In the lab, unstrained InAs (zinc blende, F-43m) shows a highest zone-centre phonon of 218.7 cm⁻¹ (300 K, micro-Raman backscattering).
Task: estimate the PET-OMat-S (machine-learned potential) result for NaCl-type indium(III) arsenide (biaxially strained by -1% in the (001) plane) (remark: without LO-TO splitting).
Answer: highest-frequency Γ mode without LO–TO splitting 109 cm⁻¹